First-principles data

crystal, space group, system, functional, volume per atom [Å^3/atom], observed
RbAgO, #139, input structure in space group I-4, DFT-PBE, 25.9, volume 23.74 Å³/atom (diffraction)
Li2TaNbO6, Fm-3m, at 10 GPa, DFT-PBEsol, 11.6, -